DFT results

GGA-PBEsol predicts that rhombohedral intermetallic ZrTl3Cd3 [R3m] (m/n superlattice, m = 2, n = 2) has an average volume per atom of 25 Å3/atom.

GGA-PBEsol gives hexagonal Ti4GeC2P [P-6m2] a near-Fermi-level density of states (DOS, window half-width ≈ 0.4 eV) of 0.415 states/eV per atom.

PBEsol0 predicts that cubic antiperovskite Sr3SiO [Pm-3m] (remark: doubtful: the k-mesh, or the interpolation on it, may be too coarse) has a calculated VBM–CBM gap of 0.8 eV. In experiments on Sr3SiO (Pnma), the optical gap is 0.84 eV (from a Tauc plot for a direct gap, at room temperature, by diffuse reflectance, on a pressed powder).

HSE06 predicts that orthorhombic Li4CaPbP2H2 [Amm2] (m/n superlattice, m = 1, n = 1) (remark: doubtful: it includes the strain energy of another functional's geometry) has a formation energy from the elements of -0.5 eV per atom.

MACE-MPA-0 (machine-learned potential) predicts that tetragonal GdZn2SiGe [P4/mmm] (m/n superlattice, m = 1, n = 1) has a K0 of 77 GPa.

r²SCAN predicts that tetragonal rubidium copper gold carbide (Rb2CuAuC4) [P4/mmm] (m/n superlattice, m = 3, n = 3) has an optical absorption threshold at 10 per micron of 2.314 eV, an optical reflectivity at a wavelength of 589 nm of 18.75 %, a 589 nm refractive index of 2.523, an imaginary part of the refractive index at 589 nm of 0.098, a 193 nm refractive index of 1.442 and an imaginary part of the refractive index at 193 nm of 0.418.

GGA-PBEsol gives CdTiGa2 [P4/mmm] a K0 of 105 GPa.

r²SCAN gives monoclinic bismuth tantalum oxide (BiTaO4) [P2/c] a mean separation ⟨d⟩ between tantalum and its 6 closest neighbors of 2.012 Å.

GGA-PBEsol predicts that rhombohedral Sb3S2 [R-3m] has an average volume per atom of 25 Å3/atom.

r²SCAN predicts that orthorhombic LaYScGaC [Pmmm] (m/n superlattice, m = 3, n = 3) has a formation energy from the elements of -0.6 eV per atom.

PBEsol+D3(BJ) gives trigonal Ba2H2O2BrCl [P3m1] (m/n superlattice, m = 2, n = 2) an average volume per atom of 21 Å3/atom.

rSCAN gives trigonal lutetium scandium copper silicide (LuScCu2Si2) [P-3m1] (m/n superlattice, m = 1, n = 1) a near-Fermi-level density of states (DOS, window half-width ≈ 0.4 eV) of 0.379 states/eV per atom.